DFT results

Calculations on BaSrAl2O5 (P4/mmm) with r²SCAN yield a strain ε of the best symmetry-retaining coincidence lattice with Si(001) of 1.0 %, a smallest commensurate supercell area on Si(001) with at most 2% strain of 15 Å², an in-plane strain for the best simple symmetry-conserving match to the silicon (001) substrate of 1.0 % and a misfit strain for the best simple lattice match to Si(001) of 1.0 %. With r²SCAN, we obtain for Co2 Ni1 Se5 Zn2 (C222_1) a misfit strain for the best simple lattice match to Fe(001) of 2.2 %. Calculations on Cs1 P1 Sr1 (P4/nmm) with r²SCAN yield a crystallographic density D_x of 3.57 g/cm³, an E_compound − E_competing phases of -63 meV atom⁻¹ and an E_coh per atom of 2.87 eV/atom. With r²SCAN, we obtain for As4 Fe1 Sr2 Zn3 (P3m1) a crystallographic density D_x of 5.46 g/cm³, an E_compound − E_competing phases of 51 meV atom⁻¹, an E_coh per atom of 3.14 eV/atom and a N(E_F) of 0.15 per eV per atom. Calculations on ordered MnAs0.5P0.5 (Pmma) with r²SCAN yield a FM stabilisation energy against the most favourable competing order of 14 meV per magnetic atom. With r²SCAN, we obtain for B2 Ba1 O5 Sr1 (P4/nbm) an electronic contribution to the dielectric constant from r2SCAN of 3.17. Calculations on Al6 Co3 Mn4 Ni2 (I4/mmm) with r²SCAN yield an E_f of -0.42 eV/atom. With HSE06, we obtain for Bi1 Ca1 Cs1 (P4/nmm) a calculated minimum direct energy gap of 1.71 eV. Calculations on zinc-blende manganese(II) selenide with HSE06 yield a magnetic moment of 0.00 μB per atom. Calculations on Co2 Fe1 Mn1 (Fm-3m) with r²SCAN yield a magnetic moment of 2.28 μB per atom. Calculations on Mn1 Nd1 Si1 (P4/nmm) with r²SCAN yield a strain ε of the best symmetry-retaining coincidence lattice with Fe(001) of 1.8 %, a smallest commensurate supercell area on Fe(001) with at most 2% strain of 16 Å², an in-plane strain for the best simple symmetry-conserving match to the iron (001) substrate of 1.8 % and a misfit strain for the best simple lattice match to Fe(001) of 1.8 %. Calculations on MnNiAl (I4mm) with r²SCAN yield a lattice mismatch strain with MgAl2O4(001) for the best simple match that retains symmetry of 2.1 %. Experiment gives LiCl (NaCl structure, Fm-3m) a band gap of 9.5 eV (approximate value). Calculations on wurtzite lithium chloride with HSE06 yield a calculated bandgap energy of 7.36 eV. Calculations on Ba2 Cu1 O6 Te1 (I4/mmm) with r²SCAN yield a largest atomic magnetic moment of 0.66 μB, a magnetisation μ_0M of 0.00 T and a FM stabilisation energy against the most favourable competing order of -26 meV per magnetic atom. Calculations on chromium monoxide (P4_2/mmc) with r²SCAN yield a magnetic moment of 0.00 μB per atom. Calculations on MnNiSn (Cmcm) with r²SCAN yield an average volume per atom of 15.3 Å³ per atom. Calculations on Mn2Co3Ni2Ga (P4mm) with r²SCAN yield a strain ε of the best symmetry-retaining coincidence lattice with Si(001) of 5.3 %, a smallest commensurate supercell area on Si(001) with at most 2% strain of 133 Å², an in-plane strain for the best simple symmetry-conserving match to the silicon (001) substrate of 5.3 % and a misfit strain for the best simple lattice match to Si(001) of 5.3 %. Calculations on Ca1 Mn2 Si2 (I4/mmm) with r²SCAN yield a strain ε of the best symmetry-retaining coincidence lattice with Fe(001) of 1.2 %, a smallest commensurate supercell area on Fe(001) with at most 2% strain of 16 Å², an in-plane strain for the best simple symmetry-conserving match to the iron (001) substrate of 1.2 % and a misfit strain for the best simple lattice match to Fe(001) of 1.2 %. With r²SCAN, we obtain for Mn4 Ru2 Te2 Tl1 (P4/mmm) a magnetic moment of 0.00 μB per atom. With r²SCAN+rVV10, we obtain for Ba2 K1 O1 Sb1 (P4/mmm) an average volume per atom of 30.2 Å³ per atom. With GGA-PBE, we obtain for MnNi5Sb2 (P4/nmm) a magnetic moment of 0.00 μB per atom. Calculations on Br2 Co15 La2 (P-3) with GGA-PBE yield a net magnetisation μ0M calculated with the PBE functional of 0.83 T. Calculations on Ir2 Mn5 Pt1 Te2 (P4/nmm) with GGA-PBE yield a crystallographic density D_x of 9.55 g/cm³, an E_compound − E_competing phases of 1 meV atom⁻¹, an E_coh per atom of 4.74 eV/atom and a N(E_F) of 0.38 per eV per atom. Calculations on Co1 Hf1 Ni1 (I4mm) (partner: Ru(0001), face: (1 1 0)) with r²SCAN yield a work of adhesion W_ad on Ru(0001) (r2SCAN) of 4.40 J/m2, a r2SCAN wetting ratio with Ru(0001) of 0.78 and an interfacial energy with Ru(0001) (r2SCAN) of 0.35 J/m2. With HSE06, we obtain for Ca4 Li1 O1 Sb3 (I4/mcm) a calculated bandgap energy of 0.58 eV. With r²SCAN, we obtain for α-YSF (P4/nmm) a strain ε of the best symmetry-retaining coincidence lattice with Si(001) of 1.8 %, a smallest commensurate supercell area on Si(001) with at most 2% strain of 15 Å² and a misfit strain for the best simple lattice match to Si(001) of 1.8 %. With r²SCAN, we obtain for MnCo4Be (P4/nmm) an E_f of -0.07 eV/atom. With PBEsol+DMFT at 600 K with a fixed double counting, we obtain for LaMnSiF (P4/nmm) (double counting: fixed, kelvin: 600) a magnetic-ion PDOS normalized to the total DOS at the poorer DMFT gap edge (0 when the gap is absent or determined by a wide band) of 0.0 %. Measurements on LiMn2O4 (Fd-3m) find a formation enthalpy of -1381 kJ/mol (298 K). Calculations on tetragonal spinel lithium manganate with r²SCAN yield an E_f of -2.13 eV/atom. Calculations on Fe2TeO6 (P42/mnm) with r²SCAN+U yield a magnetic moment of 0.00 μB per atom. With HSE06, we obtain for As1 Rb1 Sr1 (P4/nmm) a calculated minimum direct energy gap of 1.62 eV. With r²SCAN+U, we obtain for Cl4 Cu1 Mn1 (I-4m2) an average volume per atom of 22.3 Å³ per atom.